{"compound": "ordered Ba0.5Sr0.5CaSn", "space_group": "No. 31", "method": "HSE06@PBE", "remark": "doubtful: the step to a band edge, which was taken from another method's bands, may not hold here", "calculated VBM–CBM gap [eV]": 0.52}
{"compound": "ordered Ge0.5Si0.5O2", "space_group": "No. 14", "method": "PBEsol", "E_form [eV per atom]": -2.29}
{"compound": "NbTaSe3", "space_group": "No. 11", "system": "at 4 GPa", "method": "PBE", "density of states N(E) averaged over approximately EF ± 0.2 eV [states/eV per atom]": 0.412}
{"compound": "tetragonal BaTiO3", "space_group": "P4mm", "system": "at 4 GPa", "method": "MACE-MPA-0 (machine-learned potential)", "volume per atom [A^3/atom]": 13.0, "experimental value": "BaTiO3 (P4mm) at ambient pressure: volume = 12.81 Å³/atom (298 K, diffraction)"}